DFT results

Calculations on In3GaAl2Sb6 [P-4m2] (-1% biaxial strain in the (001) plane) with MACE-MPA-0 (machine-learned potential) yield a volume of 33 Å³/atom. Calculations on BaCoFeAs<sub>2</sub> (barium cobalt iron arsenide) [I-4m2, no. 119] (-2% (001) biaxial strain) with PBE yield a volume of 19 Å³/atom. Measurements on ThGa2 (I41/amd) find a volume of 22.10 Å³/atom (diffraction). With AM05, we obtain for the Th-Ga compound ThGa<sub>2</sub> [I4<sub>1</sub>/amd, no. 141] a volume of 22 Å³/atom. Calculations on CdCaC<sub>2</sub>O<sub>6</sub> [R-3, no. 148] (+1.5% (10-10) biaxial strain) with PBEsol yield a volume of 12 Å³/atom. Experimentally, unstrained Pt3Ti (Pm-3m) has a volume of 14.80 Å³/atom (diffraction). Calculations on Cu3Au-type Pt<sub>3</sub>Ti (+1% (110) biaxial strain) with PBEsol yield a volume of 15 Å³/atom. With PET-OMat-S (machine-learned potential), we obtain for La2TiScO6 [P4/mmm] a volume of 13 Å³/atom. Calculations on Pb2ZrTiO6 [Pmm2] (started as Pmm2) with r²SCAN yield a volume of 14 Å³/atom. With LDA, we obtain for GePb<sub>5</sub> [I-4m2, no. 119] (under 1 GPa) a volume of 34 Å³/atom. Calculations on ordered GaSb<sub>0.875</sub>As<sub>0.125</sub> [F-43m, no. 216] with PBE yield a volume of 29 Å³/atom. With PBE, we obtain for Ga<sub>5</sub>AlAs<sub>6</sub> (gallium aluminum arsenide) [C222, no. 21] (-1% (001) biaxial strain) a volume of 24 Å³/atom. With GFN1-xTB (tight binding), we obtain for CuPt-type In<sub>0.5</sub>Al<sub>0.5</sub>P a volume of 24 Å³/atom. Measurements on AlSb (F-43m) find a volume of 28.86 Å³/atom (diffraction). Calculations on wurtzite AlSb [P6<sub>3</sub>mc, no. 186] with PET-OMAD-S (machine-learned potential) yield a volume of 29 Å³/atom. With PET-MAD-S 1.6 (machine-learned potential), we obtain for ordered Hf<sub>0.5</sub>Ti<sub>0.5</sub>N [Pmmn, no. 59] (-3% (001) biaxial strain) a volume of 10 Å³/atom. Calculations on ThCr2Si2-type Co<sub>2</sub>PrSi<sub>2</sub> (-0.8% (001) biaxial strain) with PBE yield a volume of 15 Å³/atom. With PBEsol, we obtain for Zn3InAlO6 [R3m] (at 6 GPa) a volume of 11 Å³/atom. With PBE, we obtain for ordered Zr<sub>0.5</sub>Ti<sub>0.5</sub>Si<sub>2</sub> [F222, no. 22] a volume of 15 Å³/atom. Calculations on La<sub>2</sub>FeAlO<sub>6</sub> (lanthanum iron aluminum oxide) [P4/mmm, no. 123] with PBEsol (remark: doubtful) yield a volume of 11 Å³/atom. In experiments on unstrained SiO2 (P6222), the volume is 13.23 Å³/atom (diffraction). With PBE, we obtain for SiO2 [P6222] (+0.75% biaxial strain in the (10-10) plane) a volume of 14 Å³/atom. Experiment gives BiOI (P4/nmm) a volume of 24.34 Å³/atom (295 K, diffraction). Calculations on tetragonal BiOI [P4/nmm] with PBE+D3(BJ) yield a volume of 24 Å³/atom. With PBEsol, we obtain for BaNaSi<sub>4</sub> (barium sodium silicide) [P2/m, no. 10] a volume of 23 Å³/atom. Calculations on BaGa<sub>2</sub>ZrO<sub>6</sub> (barium gallium zirconium oxide) [R32, no. 155] with PBEsol yield a volume of 12 Å³/atom. Calculations on CGe<sub>4</sub>Si<sub>7</sub> [Cm, no. 8] with SevenNet-0 (machine-learned potential) yield a volume of 19 Å³/atom. Calculations on GeSb<sub>2</sub>Se<sub>4</sub> [I-4m2, no. 119] (under 1 GPa) with PBEsol yield a volume of 25 Å³/atom. With PET-OMat-S (machine-learned potential), we obtain for Hf3Si3N8 [P-6] a volume of 14 Å³/atom.